Computed values

LuScSe4 in P4/nmm, superlattice with a 4 + 4 repeat by r²SCAN -> density 6.994 g/cm³, mean distance to the nearest neighbour 2.836 Å, lattice constant a 3.982 Å, lattice constant c 32.09 Å, mean distance from Lu to its 9 nearest neighbours 2.957 Å, mean distance from Sc to its 9 nearest neighbours 2.908 Å
TaNbSe2S2 in Pm, 2 + 2 superlattice by r2SCAN+D3(BJ) -> density 6.562 g/cm³, mean distance to the nearest neighbour 2.502 Å, lattice constant a 5.917 Å, lattice constant b 3.428 Å, lattice constant c 24.91 Å, β of the conventional cell 96.55 °
Mg2Zn2SSe3 in Fmm2, superlattice with a 3 + 3 repeat by HSE -> density 3.919 g/cm³, mean distance to the nearest neighbour 2.447 Å, lattice constant a 8.107 Å, lattice constant b 8.118 Å, lattice constant c 34.64 Å, mean distance from Zn to its 4 nearest neighbours 2.452 Å
MnCo2Ge in Fm-3m by GGA-PBEsol -> density 9.024 g/cm³, mean distance to the nearest neighbour 2.448 Å, lattice constant a 5.653 Å, mean distance from Ge to its 8 nearest neighbours 2.448 Å [expt.: a = 5.74 Å (L2_1 Heusler)]
Co2TiSi2 in I4/mmm by r²SCAN -> density 5.865 g/cm³, mean distance to the nearest neighbour 2.321 Å, lattice constant a 3.628 Å, lattice constant c 9.545 Å, mean distance from Ti to its 16 nearest neighbours 2.903 Å
Mg2Cd2Hg2S4TeSe in Cm, superlattice with a 1 + 1 repeat by HSE -> density 5.209 g/cm³, mean distance to the nearest neighbour 2.522 Å, lattice constant a 7.339 Å, lattice constant b 12.67 Å, lattice constant c 7.331 Å, β of the conventional cell 109.3 °
Ta2CoAgCu4 in P21/m, superlattice with a 2 + 2 repeat by r²SCAN -> density 12.00 g/cm³, mean distance to the nearest neighbour 2.539 Å, lattice constant a 4.603 Å, lattice constant b 4.347 Å, lattice constant c 10.83 Å, β of the conventional cell 91.10 °
Ni4Si in Cmmm by r²SCAN -> density 7.622 g/cm³, mean distance to the nearest neighbour 2.251 Å, lattice constant a 3.628 Å, lattice constant b 8.888 Å, lattice constant c 3.552 Å, mean distance from Ni to its 2 nearest neighbours 2.253 Å
VMnCr in Cmme, superlattice with a 2 + 2 repeat by r²SCAN -> density 7.566 g/cm³, mean distance to the nearest neighbour 2.439 Å, lattice constant a 4.025 Å, lattice constant b 8.557 Å, lattice constant c 8.048 Å, mean distance from Cr to its 8 nearest neighbours 2.464 Å
Hf2Fe2Ir2AlGa in P-4m2, 1 + 1 superlattice by HSE -> density 13.64 g/cm³, mean distance to the nearest neighbour 2.653 Å, lattice constant a 4.339 Å, lattice constant c 6.143 Å, mean distance from Ga to its 8 nearest neighbours 2.666 Å, mean distance from Al to its 8 nearest neighbours 2.651 Å
CsRb3Pt2Bi2Sb2 in Amm2, superlattice with a 1 + 1 repeat by HSE -> density 6.236 g/cm³, mean distance to the nearest neighbour 3.044 Å, lattice constant a 6.962 Å, lattice constant b 7.577 Å, lattice constant c 14.55 Å, mean distance from Bi to its 3 nearest neighbours 2.820 Å
CdHgS2 in P4/mmm, superlattice with a 3 + 3 repeat by r²SCAN -> density 7.529 g/cm³, mean distance to the nearest neighbour 2.726 Å, lattice constant a 3.857 Å, lattice constant c 16.77 Å, mean distance from Cd to its 6 nearest neighbours 2.732 Å, mean distance from Hg to its 6 nearest neighbours 2.769 Å
Sr2LiAgIn4Sn2 in Aem2, superlattice with a 2 + 2 repeat by r²SCAN -> density 6.098 g/cm³, mean distance to the nearest neighbour 2.909 Å, lattice constant a 13.11 Å, lattice constant b 6.548 Å, lattice constant c 12.52 Å, mean distance from Ag to its 5 nearest neighbours 2.816 Å
ZrTiO4 in Pmn21, 2 + 2 superlattice by HSE -> density 4.369 g/cm³, mean distance to the nearest neighbour 1.971 Å, lattice constant a 3.127 Å, lattice constant b 9.860 Å, lattice constant c 5.006 Å, mean distance from Ti to its 6 nearest neighbours 1.988 Å [expt.: ZrTiO4 (orthorhombic, Pbcn): density 5.15 g/cm³ (theoretical density from unit cell)]
WRh in Pmma by r²SCAN -> density 16.21 g/cm³, mean distance to the nearest neighbour 2.709 Å, lattice constant a 4.432 Å, lattice constant b 2.746 Å, lattice constant c 4.826 Å, mean distance from Rh to its 12 nearest neighbours 2.750 Å
SnPbO2 in P21/m, 2 + 2 superlattice by r2SCAN+D3(BJ) -> density 7.928 g/cm³, mean distance to the nearest neighbour 2.203 Å, lattice constant a 4.948 Å, lattice constant b 3.922 Å, lattice constant c 7.728 Å, β of the conventional cell 91.28 °
Lu2MnNi2 in Immm by r²SCAN -> density 9.804 g/cm³, mean distance to the nearest neighbour 2.586 Å, lattice constant a 4.141 Å, lattice constant b 5.345 Å, lattice constant c 7.992 Å, mean distance from Lu to its 15 nearest neighbours 3.121 Å
ZrTaNbMoS8 in Cm, superlattice with a 1 + 1 repeat by r2SCAN+D3(BJ) -> density 5.024 g/cm³, mean distance to the nearest neighbour 2.458 Å, lattice constant a 25.09 Å, lattice constant b 3.346 Å, lattice constant c 5.806 Å, β of the conventional cell 103.3 °
anti-Ruddlesden–Popper Ca4As2O in I4/mmm by GGA-PBEsol -> density 3.505 g/cm³, mean distance to the nearest neighbour 2.547 Å, lattice constant a 4.499 Å, lattice constant c 15.27 Å, mean distance from Ca to its nearest neighbour 2.431 Å [expt.: a = 4.537 Å]
SnBiSe3 in P21/m by r2SCAN+rVV10 -> density 6.805 g/cm³, mean distance to the nearest neighbour 2.808 Å, lattice constant a 7.129 Å, lattice constant b 4.062 Å, lattice constant c 9.831 Å, β of the conventional cell 104.6 °
NaLiB2C2 in P-6m2, 2 + 2 superlattice by r²SCAN -> density 2.461 g/cm³, mean distance to the nearest neighbour 1.899 Å, lattice constant a 2.774 Å, lattice constant c 15.30 Å, mean distance from Li to its 12 nearest neighbours 2.368 Å, mean distance from Na to its 12 nearest neighbours 2.626 Å
Rh4Cu in I4/mmm by r²SCAN -> density 11.78 g/cm³, mean distance to the nearest neighbour 2.638 Å, lattice constant a 2.691 Å, lattice constant c 18.49 Å, mean distance from Cu to its 12 nearest neighbours 2.643 Å
Zr4S4Se3Te in P3m1 by r2SCAN+D3(BJ) -> density 4.806 g/cm³, mean distance to the nearest neighbour 2.632 Å, lattice constant a 3.745 Å, lattice constant c 24.40 Å, mean distance from Zr to its 6 nearest neighbours 2.653 Å
Ti2Cu3Ag3 in P21/m, superlattice with a 2 + 2 repeat by r²SCAN -> density 8.507 g/cm³, mean distance to the nearest neighbour 2.644 Å, lattice constant a 4.677 Å, lattice constant b 5.679 Å, lattice constant c 8.964 Å, β of the conventional cell 90.01 °